Simulation summary

TiVMo2O6 (space group R3)
functional: r2SCAN-L
remark: doubtful: the run may have ended in a false, metastable or unconverged electronic or spin state
magnetization M: 0.30 μB/atom

CuNiO2 (space group R-3m), on the lattice of CuFeO2
functional: DFT-r2SCAN
remark: doubtful: a control may not isolate what it is meant to, or may not be quite as described
magnetization M: 0.25 μB/atom

L10 FePt, +3% [110]/[001] shear strain
functional: TM
magnetization M: 1.64 μB/atom
lab value: unstrained FePt (P4/mmm): net moment = 1.7 μB/atom

spinel CuCr2S4, initial space group I41/amd
functional: SCAN
magnetization M: 0.74 μB/atom
lab value: saturation moment per atom = 0.71 μB (spinel)

Lu2Ni3MnGe4 (space group P-4m2, #115)
functional: PBEsol+SOC
remark: doubtful
magnetization M: 0.17 μB/atom

TiVFeCo (space group F-43m), -0.8% biaxial strain in the (001) plane
functional: DFT-PBEsol
magnetization M: 0.42 μB/atom

Mg3NiO4 (space group Cmmm)
functional: DFT-HSE06
magnetization M: 0.00 μB/atom

CoAu3In3Sn (space group Pmm2), spins ferromagnetic
functional: DFT (LDA)
magnetization M: 0.06 μB/atom

CoNi3Al2 (space group Pmmm, #47), parallel spin alignment
functional: DFT-PBEsol
magnetization M: 0.31 μB/atom

Cu2FeAl (space group Fm-3m)
functional: TM
remark: not the ground state
magnetization M: 0.69 μB/atom

MnFe2PtNi2 (space group P4mm, #99)
functional: DFT-PBEsol
remark: doubtful
magnetization M: 0.00 μB/atom

Bi3RuAl2O9 (space group P-3m1)
functional: DFT-PBEsol
magnetization M: 0.07 μB/atom